Computed values

When the (1 0 0) surface of Zn₅Pd₆Fe in C2/m, no. 12 (6.5 Å thick) is calculated with PBEsol+SOC, the work function is 4.8 eV.

We ran DFT-PBEsol on the (1 0 0) surface of SnHf₈ in I4/mmm, no. 139 (4.7 Å thick) (remark: doubtful) and found that its density of states within about 0.2 eV of the Fermi level is 1.096 states/eV per atom.

When the (11-20) surface of Pt₃Sc₂Mg₂ in R-3m, no. 166 (9.1 Å thick) is calculated with HISS (remark: doubtful: it includes the strain energy of another functional's geometry), the surface energy is 1.3 J/m².

When the point defect Cl_Se (site 4 of 4) in NbMo₂VSe₈ in P-6m2, no. 187 (site fraction 1/24) is calculated with HSE06+D3(BJ), the largest spin moment on one atom is 1.187 μB.

We ran GW (G₀W₀@r2SCAN) on Ga₃In₃P₂SbAs₃ in P1, no. 1 and found that its theoretical band gap is 0.8 eV.

When ScZn2SbO6 in R3 is calculated with evGW0@r2SCAN, the theoretical widest gap near the Fermi level is 5.013 eV and the theoretical gap between filled and empty levels is 5.013 eV.

When the point defect In_Ge in HgCuAgGeTe₄ in I-4, no. 82 (site fraction 1/4) is calculated with hybrid DFT (HSE06), the theoretical widest gap near the Fermi level is 0.259 eV and the theoretical gap between filled and empty levels is 0.000 eV.

When AuPtCa₂ in P4/mmm, no. 123 is calculated with HSE03 (remark: doubtful), the density of states within about 0.2 eV of the Fermi level is 0.335 states/eV per atom.

When InAlGa₈Fe₂ in I4/m, no. 87 is calculated with PBEsol+DMFT, the theoretical band gap is 0.0 eV.

Experimentally, AgNCO (Cmcm) has a = 3.88, b = 10.752, c = 5.804 Å (crystal structure redetermination, on the paper's own axes). When AgNCO in Cmcm, no. 63 is calculated with r2SCAN+D3(BJ), the lattice constant a is 3.691 Å, the lattice constant b is 10.93 Å and the lattice constant c is 5.825 Å.

We ran r2SCAN+rVV10 on the point defect Sb_Sn in SnFe₃C in Pm-3m, no. 221 (site fraction 1/8) and found that its density of states within about 0.4 eV of the Fermi level is 0.762 states/eV per atom.

We ran DFT (r2SCAN) on the (11-20) surface of MgYAu4Zn2 in R-3m (6.7 Å film) and found that its mean distance to the nearest neighbour is 2.707 Å, its distance between the film's outermost nuclei is 5.000 Å and its shortest distance between two atoms is 2.649 Å.

When the (11-20) surface of RhKRb₂Cl₆ in P-3m1, no. 164 (10.5 Å thick) is calculated with rev-vdW-DF2, the surface energy is 0.2 J/m².

When the (1 0 0) surface of Ag₂GeO₃ in Cmc2₁, no. 36 (4.8 Å thick) is calculated with DFT (r2SCAN), the ionization potential is 5.8 eV.

As measured, CuLa3GeS7 (P63) has a band gap of 2.57 eV. We ran evGW0@r2SCAN on CuLa₃GeS₇ in P6₃, no. 173 and found that its theoretical widest gap near the Fermi level is 3.709 eV and its theoretical gap between filled and empty levels is 3.709 eV.

We ran DFT-PBEsol on the point defect Cr_Si (site 2 of 2) in two-layer pseudowollastonite (CaSiO₃) (site fraction 1/6) and found that its substitution energy is 3.7 eV.